Calculated properties

With DFT-PBEsol, we obtain for a film, in (100) orientation, of zirconium(IV) oxide (ZrO2) (about 10 Å thick, with Se for the outermost O) an electron affinity of 5.1 eV.
With DFT-PBE, we obtain for hexagonal dilithium peroxide (P63/mmc, no. 194) a lattice constant a of 3.158 Å and a lattice constant c of 7.680 Å. Experimentally, it has a = 3.164, c = 7.724 Å (diffraction).
Calculations on a (11-20)-oriented surface of indium gallium arsenide In2GaAs3 (P3m1, no. 156) (6.3 Å film) with DFT-PBEsol yield a mean distance to the nearest neighbour of 2.535 Å, a distance between the film's outermost nuclei of 4.848 Å and a shortest distance between two atoms of 2.423 Å.
With DFT-PBEsol, we obtain for WZ aluminium arsenide(11-20) surface (12.0 Å film) a surface energy of 0.7 J/m².
Calculations on HfGeTe4(110) surface (Cmc21, no. 36) (7.7 Å film) with DFT-PBE yield a calculated band gap of 0.6 eV. In the lab, bulk HfGeTe4 (Cmc21) shows an optical gap of 0.6 eV (assuming an indirect gap, at room temperature, from a Tauc plot of absorption).
Calculations on the (100) surface of CoNiSi2 (P21) (8.8 Å film) with MACE-MPA-0 (machine-learned potential) yield a surface energy of 2.0 J/m².
With DFT-PBE, we obtain for a (010)-oriented surface of Y-Hf-Co-Ni compound YHfCoNi (Pmc21, no. 26) (10.3 Å film) a density of states within about 0.2 eV of the Fermi level of 0.838 states/eV per atom.
With DFT-HSE06, we obtain for Al2NP(11-20) surface (P3m1, no. 156) (3.5 Å film) a calculated smallest direct gap of 3.696 eV.
With DFT-PBE, we obtain for Cs2ZrPAs(100) surface (Immm, no. 71) (10.4 Å film) a surface energy of 0.2 J/m².
Calculations on a (100)-oriented surface of iron aluminum fluoride FeAlF5 (Immm, no. 71) (3.6 Å film) with DFT-PBEsol yield a mean distance to the nearest neighbour of 1.789 Å, a distance between the film's outermost nuclei of 2.332 Å and a shortest distance between two atoms of 1.680 Å.
With DFT-PBEsol, we obtain for a freestanding sheet of Si3H an electron affinity of 3.8 eV.
Calculations on ordered Sc0.5Ga0.5N (P3m1, no. 156) with PET-OMat-S (machine-learned potential) yield a formation energy of -1.0 eV per atom.